Calculated properties

With HSE, we obtain for Al3InO6 (R3) a theoretical band gap of 5.5 eV.
Calculations on orthorhombic tridymite (SiO2) (C2221) (-2.4% uniaxial strain along [100]) with DFT-LDA yield a theoretical band gap of 5.8 eV. Experiment gives unstrained SiO2 (phase not stated) a band gap of 8.6 eV (bulk).
Calculations on GeBi2S2Te2 (R3m) (at 1.5 GPa) with r²SCAN (remark: doubtful) yield a theoretical band gap of 0.2 eV.
Calculations on Ru2GeSi (P21) (+1.6% uniaxial strain along [001]) with GGA-PBEsol (remark: doubtful: the gap is so narrow that the bands may be crossed or inverted) yield a theoretical band gap of 0.1 eV. As measured, unstrained RuSi0.5Ge0.5 (alloy, P213) has a band gap of 0.2 eV (electrical transport).
With HSE06@PBE, we obtain for LiNbO3-type ZnGeO3 (R3c) (+1% biaxial strain in the (0001) plane) a theoretical band gap of 3.4 eV.
Calculations on AlPS4 (P-42c) (+2.4% biaxial strain parallel to (001)) with HSE yield a theoretical band gap of 3.6 eV.
Calculations on Y2InGaO6 (P-6m2) with HSE06@PBE yield a theoretical band gap of 3.8 eV.
Calculations on LaKNBr (R3m) (+0.8% biaxial strain parallel to (11-20)) with HSE yield a theoretical band gap of 3.1 eV.
Calculations on Ag3BO3 (R-3c) (+1.5% biaxial strain parallel to (0001)) with HSE06@PBE yield a theoretical band gap of 2.1 eV.
Calculations on MoNb3Ta2C6 (P3m1) (-3% biaxial strain parallel to (11-20)) with GGA-PBEsol yield a theoretical band gap of 0.0 eV.
With GGA-PBE, we obtain for Ti2NiCo3 (Amm2) a theoretical band gap of 0.0 eV.
Calculations on Ga6P2AsSb3 (Pmm2) (cell parameters taken from In6P2AsSb3) with PBE0 (remark: doubtful: the k-mesh, or the interpolation on it, may be too coarse) yield a theoretical band gap of 0.7 eV.
Calculations on PbS (Fm-3m) (on the lattice of PbSe) with DFT-LDA yield a theoretical band gap of 0.3 eV. As measured, unstrained PbS (Fm-3m) has a band gap of 0.41 eV (bulk).
With GW (G₀W₀@PBE), we obtain for Al2PAs (R3m) (+1.2% biaxial strain parallel to (0001)) a theoretical band gap of 2.1 eV.
Calculations on Al5YN6 (P-3m1) (at 4 GPa) with DFT-LDA (remark: doubtful: the gap is so narrow that the bands may be crossed or inverted) yield a theoretical band gap of 0.1 eV.
With HSE06@PBE, we obtain for ZrGe3Si2N8 (C2) a theoretical band gap of 3.1 eV.
Calculations on AgS (Pnma) with HSE06@PBE yield a theoretical band gap of 1.7 eV.
With GGA-PBE, we obtain for ZnPbSeTe (R3m) (at 2 GPa) a theoretical band gap of 0.0 eV.
Calculations on Ti4PtAl7 (Pmmm) with GGA-PBEsol yield a theoretical band gap of 0.0 eV.
With GW (G₀W₀@PBE), we obtain for Ti3SiO8 (C2/m) (-2% biaxial strain in the (001) plane) a theoretical band gap of 3.0 eV.
Calculations on In3AlN2Sb2 (Cmm2) (at 3 GPa) with GGA-PBE yield a theoretical band gap of 0.0 eV.
Calculations on NbIr2BiS8 (Pmn21) (-1% biaxial strain parallel to (001)) with PBE0 yield a theoretical band gap of 1.6 eV.
Calculations on a free-standing 2D crystal of Sb2SeS2 with HSE yield a theoretical band gap of 2.6 eV.
Calculations on MoWS2Se2 (P3m1) (at 1.5 GPa) with GGA-PBE yield a theoretical band gap of 0.6 eV. As measured, MoWS2Se2 (alloy, P63/mmc) has an optical gap of 1.74 eV (nanostructure, UV-Vis absorbance).
Calculations on thortveitite-type Sc2Si2O7 with GW (G₀W₀@PBE) yield a theoretical band gap of 7.2 eV.
Calculations on hcp Ir (P63/mmc) (-3% biaxial strain in the (11-20) plane) with WC yield a theoretical band gap of 0.0 eV. In the lab, unstrained Ir (Fm-3m) shows a band gap of 0 eV (a metal, no gap).
Calculations on BaFCl (P4/nmm) (+0.75% biaxial strain parallel to (001)) with GGA-PBE yield a theoretical band gap of 5.4 eV.
With PW91, we obtain for RuCoNiAl (F-43m) a theoretical band gap of 0.0 eV.
With HSE06@PBE, we obtain for Ga3Al2P4As (Cm) a theoretical band gap of 2.1 eV.
Calculations on YIn3Sc4N8 (Pm) (+1.6% biaxial strain parallel to (001)) with GGA-PBEsol yield a theoretical band gap of 1.0 eV.
Calculations on BaLiAs (P-6m2) (+1.2% biaxial strain parallel to (0001)) with HSE yield a theoretical band gap of 1.2 eV.
With GGA-PBE, we obtain for W3GeSi5 (Cm) (+3% uniaxial strain along [010], other dimensions held) a theoretical band gap of 0.0 eV.